Computed values

PBEsol predicts that ZnCN2 (R-3m) (remark: doubtful) has a directionally averaged hole effective mass (harmonic mean) of 0.873 m₀.
MACE-MPA-0 (machine-learned potential) gives LaGa₃Al intermetallic (I4mm, No. 107) a V/N of 20.7 Å³ per atom.
PBEsol gives KGaF4 (P4/mmm) an electron effective mass m* of 0.52 m₀.
When unstrained NaBO2 (R-3c) is measured, the volume is 11.08 Å³/atom (diffraction). LDA gives NaBO2 (Cmc21) (-1.5% uniaxial strain along [010]) (remark: doubtful: it relaxed to a cell whose proportions differ from the given one's by over 8%) a V/N of 12.1 Å³ per atom.
optPBE-vdW predicts that barium magnesium copper phosphide (Ba₃Mg₂Cu₂P₄) (P3̄m1, No. 164) has a V/N of 24.5 Å³ per atom.
mBEEF predicts that rubidium gold sulfide (RbAu₃S₂) (P3̄m1, No. 164) has a directionally averaged hole effective mass (harmonic mean) of 0.565 m₀.
HSE06 gives AuAg₂Zn intermetallic (C2/m, No. 12) a near-Fermi-level density of states (DOS, window half-width ≈ 0.4 eV) of 0.248 states/eV per atom.
HISS+SOC gives InGaAsSb (P4mm, No. 99) (biaxially strained by +1.5% in the (001) plane) a calculated band gap of 0.00 eV.
PBEsol+DMFT gives Nb₂SiGeSe₂ (P4̄m2, No. 115) a largest screened d-shell local moment in the paramagnetic phase of 0.115 Bohr magnetons, a maximum short-time (τ = 0) d-shell moment of 1.710 Bohr magnetons and a mass enhancement m*/m of 1.101.
r2SCAN gives Zn₂CuAl₃ intermetallic (P3̄m1, No. 164) a V/N of 14.6 Å³ per atom.
PET-OMat-S (machine-learned potential) gives vanadium manganese tin carbide (VMn₃Sn₂C₂) (P3m1, No. 156) (in the unit cell of VMn₃Ga₂C₂) a wavenumber of the lowest-lying optical phonon at the Brillouin zone centre (negative if imaginary) of 83.97 cm-1.
PBEsol gives SrBiS₂Cl (C2/m, No. 12) a V/N of 28.2 Å³ per atom.
SCAN+rVV10 predicts that Zr2Ti2Ru (R-3m) has a V/N of 18.2 Å³ per atom.
Experiment gives unstrained SrCuO2 (Cmcm) a highest zone-centre phonon of 580 cm⁻¹ (single crystal, polarized far-infrared reflectivity fit). r2SCAN gives infinite-layer SrCuO₂ (P4/mmm, No. 123) (under uniaxial strain of +0.75% in the [100] direction) (remark: without LO-TO splitting) a maximum zone-center phonon frequency (no LO-TO splitting) of 523 cm-1.
LDA predicts that LaBr2 (R3m) (-1.2% biaxial strain in the (0001) plane) has a calculated band gap of 0.00 eV.
PBEsol gives BaCuBiSe3 (P21/m) a lattice constant a of 8.911 Å, a b-axis lattice constant of 4.155 Å, a lattice parameter c of 9.073 Å, a ρ_calc of 6.579 g cm⁻³, a ⟨d_NN⟩ of 2.740 Å and a conventional unit-cell parameter β of 103.6 deg.
WC predicts that titanium silicide (Ti₅Si) (R32, No. 155) has a near-Fermi-level density of states (DOS, window half-width ≈ 0.2 eV) of 0.950 states/eV per atom.
As measured, Mo3C2 (complex hexagonal, P63/mmc) has a band gap of 0 eV (a metal, no gap). r2SCAN+SOC predicts that molybdenum carbide (Mo₃C₂) (R3̄c, No. 167) has a calculated band gap of 0.00 eV.
rMS-RPBEl gives NbAuAl₂ intermetallic (P4/mmm, No. 123) (biaxially strained by -2% in the (100) plane) a V/N of 15.8 Å³ per atom.
PBEsol gives MnBeGeSiAs₄ (I4̄, No. 82) a ΔH_f of -0.01 eV atom⁻¹.
LMBJ predicts that magnesium zinc oxide (Mg₂ZnO₃) (Immm, No. 71) has a calculated minimum direct energy gap of 5.638 eV.
PBEsol predicts that IrAgCu₃ intermetallic (Cm, No. 8) (biaxially strained by +1.2% in the (001) plane) has a V/N of 13.3 Å³ per atom.
PET-OMAD-S (machine-learned potential) gives calcium beryllium phosphide (CaBe₂P₂) (P3̄m1, No. 164) a G_VRH of 61.60 GPa, a polycrystalline Young's modulus (Hill) of 148.8 GPa, an elastic tensor component C11 of 182.5 GPa, an elastic tensor component C12 of 35.14 GPa, an elastic tensor component C13 of 39.29 GPa and an elastic tensor component C33 of 170.4 GPa.
PBEsol predicts that Na₈Se₃S (Pm3̄m, No. 221) has a static relative permittivity of 7.1.